Computed values

Formula; Space group; Case; Functional; Remark; Result; experimental value
BeCu3Te4; P-43m; -; HSE; without LO-TO splitting; top zone-centre optical mode 475 1/cm; -
NbBSe; R-3m; -; r2SCAN+rVV10; -; "a-axis lattice constant 3.248 Å; c 29.83 Å; calculated density 6.681 g/cc; mean nearest-neighbor separation 2.299 Å"; -
C6H8N2O2; P21/c; under an applied pressure of 4.5 GPa; r2SCAN+D3(BJ); without LO-TO splitting; top zone-centre optical mode 3217 1/cm; -
L21 AlCu2Ti; -; -; TM; -; "electronic density of states near the Fermi level (within about 0.2 eV) 0.418 states/eV per atom; mean magnitude of the group velocity on the Fermi surface 5.042 10⁵ m/s"; -
Ga2Zn2YCa; P-3m1; -; SevenNet-l3i5 (machine-learned potential); -; "G_VRH 24.31 GPa; Young's modulus (Voigt–Reuss–Hill average) 63.39 GPa; elastic tensor component C11 114.9 GPa; elastic tensor component C12 51.44 GPa; elastic tensor component C13 37.30 GPa; elastic tensor component C33 51.83 GPa"; -
Ca4SiGe3; Cm; -; BEEF-vdW; -; electronic density of states near the Fermi level (within about 0.2 eV) 0.429 states/eV per atom; -
GaInP2; P3m1; -; GGA-PBEsol; without LO-TO splitting; top zone-centre optical mode 352 1/cm; GaInP2 (alloy, F-43m): highest zone-centre phonon 372 cm⁻¹ (infrared transmission)
Hf3Sc2YN6; C2/m; -; r²SCAN; -; cell volume per atom 12 Å3/atom; -
TlRb4H5; R-3m; -; PBEsol+D3; doubtful: it includes the strain energy of another functional's geometry; E_form -0.2 eV atom⁻¹; -
GeSi13; Cm; +0.8% uniaxial strain parallel to [010]; Tersoff (force field); -; cell volume per atom 20 Å3/atom; -
B19 MoIr; Pmma; -; r²SCAN; -; "a-axis lattice constant 4.426 Å; b-axis lattice constant 2.759 Å; c 4.824 Å; calculated density 16.24 g/cc; mean nearest-neighbor separation 2.712 Å"; a = 4.429, b = 2.752, c = 4.804 Å (polycrystal, X-ray powder diffraction, on the paper's own axes)
BiPd6Zr; P4/mmm; -; DFT-LDA; doubtful; electronic density of states near the Fermi level (within about 0.2 eV) 0.451 states/eV per atom; -
Pt3Hf; Pm-3m; at the lattice parameters of CrPt3; HSE; -; "electronic density of states near the Fermi level (within about 0.2 eV) 0.043 states/eV per atom; G_VRH 168.1 GPa; Young's modulus (Voigt–Reuss–Hill average) 437.2 GPa; elastic tensor component C11 530.9 GPa; elastic tensor component C12 282.7 GPa; elastic tensor component C44 205.9 GPa"; -
NiFe3; Cmmm; -; MACE-MPA-0 (machine-learned potential); -; K0 194 GPa; -
brookite TiO2; -; -0.75% uniaxial strain parallel to [100]; PET-MAD-S 1.6+D3(BJ) (machine-learned potential); -; cell volume per atom 11 Å3/atom; unstrained TiO2 (Pbca): volume 10.72 Å³/atom (diffraction)
PdNi11Nb2Ca2; I4/mmm; -; SevenNet-0 (machine-learned potential); -; "elastic tensor component C44 52.30 GPa; Poisson's ratio (Voigt–Reuss–Hill average) 0.348; longitudinal sound velocity vl (polycrystalline) 4.766 km s⁻¹; transverse sound velocity vt of the polycrystalline aggregate 2.302 km s⁻¹; ΘD (elastic) 322.2 K"; -